First-principles data

* InF3 (R-3c): MACE-MPA-0+D3(BJ) (machine-learned potential) atomic volume 15.4 Å³ per atom; vs observed: volume = 15.19 Å³/atom (diffraction)
* strontium hafnium selenide (SrHfSe3) (Cmcm, orthorhombic): r2SCAN atomic volume 26.8 Å³ per atom
* MnCo2Ir2ZnGa2 (P4mm, tetragonal): HSE06 (remark: doubtful) atomic volume 13.2 Å³ per atom
* Cs4AuH3 (Pmmm, orthorhombic): PET-OMat-S (machine-learned potential) atomic volume 38.7 Å³ per atom
* TiS (P-6m2), +0.8% biaxial strain in the (11-20) plane: PET-OMAD-S (machine-learned potential) atomic volume 14.5 Å³ per atom; vs observed: unstrained TiS (R-3m): volume = 14.86 Å³/atom (diffraction)
* PtNi3 (I4/mmm, tetragonal): PBEsol atomic volume 11.7 Å³ per atom
* yttrium fluoroselenide (YSeF) (C2/m, monoclinic): SevenNet-0+D3(BJ) (machine-learned potential) atomic volume 21.0 Å³ per atom; vs observed: YSeF (Pnma): volume = 21.28 Å³/atom (diffraction)
* NbAg2 (Immm, orthorhombic): MS-PBEl atomic volume 17.0 Å³ per atom